Calculated properties

Compound, Space group, Functional, Remark, Result, measured
orthorhombic TaCo₂Al₂, "Fmmm, orthorhombic", rVV10+SOC, -, magnetization M 0.5 Bohr magnetons per atom, -
monoclinic Na₂LaBiSe₄, "P2/m, monoclinic", DFT-PBEsol, -, transverse elastic wave velocity in the polycrystal 1.966 km s⁻¹; Debye temperature (elastic) 216.7 K, -
rock-salt BaO, Fm-3m, DFT-r2SCAN, without LO-TO splitting, highest-frequency Γ mode without LO–TO splitting 104 1/cm, highest zone-centre phonon = 146 cm⁻¹ (infrared TO mode)
Nb2IrCo3, R-3m, DFT-HSE06, without LO-TO splitting, highest-frequency Γ mode without LO–TO splitting 356 1/cm, -